Computed values

LiCu in No. 123 by WC -> resistivity times mean free path, ρλ (along c) 8.819 10⁻¹⁶ Ω m²
HfTiN in No. 65 by rev-vdW-DF2 -> calculated band gap 0.00 eV
ZrSi2 in Cmcm, (001) surface, 5.5 Å film by GGA-PBEsol -> mean distance to the nearest neighbour 2.526 Å, distance between the film's outermost nuclei 3.806 Å, shortest distance between two atoms 2.370 Å
ordered In0.6Al0.4As(100) surface in No. 44, 4.2 Å film by GGA-PBEsol -> mean distance to the nearest neighbour 2.483 Å, distance between the film's outermost nuclei 2.920 Å, shortest distance between two atoms 2.406 Å
ordered Sn0.5Ge0.5 in No. 216, neutral Sn vacancy, 32-atom cell by GGA-PBEsol -> density of states within about 0.4 eV of the Fermi level 0.297 states/eV per atom
r-BN in No. 160 by rev-vdW-DF2 -> lattice constant a 2.512 Å, lattice constant c 9.772 Å, density 2.315 g/cm³, mean distance to the nearest neighbour 1.450 Å, mean spacing of the layers 3.257 Å [experiment: a = 2.504, c = 10.01 Å (rhombohedral, hexagonal axes), density 2.25 g/cm³ (rhombohedral)]
rock-salt GaN in No. 225, neutral N vacancy, 32-atom cell, Ga-rich by GGA-PBE -> formation energy 1.84 eV
Hg3STe2 in No. 156, Cd atom occupying a Hg lattice site (next to 4 Te), 1 in 12 by SCAN (remark: doubtful: it includes the strain energy of another functional's geometry) -> substitution energy -0.60 eV
SrAlInS4 in Ama2 by HSE06 hybrid DFT (remark: doubtful: it includes the strain energy of another functional's geometry) -> energy of mixing from SrIn2S4 and SrAl2S4 in the Cccm structure 6.476 meV/atom
β-Si3N4(0001) surface in No. 176, 7.2 Å film by r2SCAN meta-GGA (remark: doubtful: it includes the strain energy of another functional's geometry) -> surface energy 3.06 J/m2 [experiment: Si3N4 (phase not stated): mean surface energy 1.8 J/m² (clean powder surface)]
TaMo2N3 in R32 by GGA-PBEsol -> longitudinal speed of sound in a polycrystal 7.552 km/s, transverse speed of sound in a polycrystal 4.259 km/s, elastic Debye temperature 651.0 K
tetragonal BaFe2As2 in I4/mmm, (101) surface, 3.8 Å film by GGA-PBE (remark: doubtful) -> work function 4.24 eV [experiment: BaFe2As2 (122-type iron arsenide, I4/mmm): work function 1.8 eV ((001) face, photoemission spectroscopy)]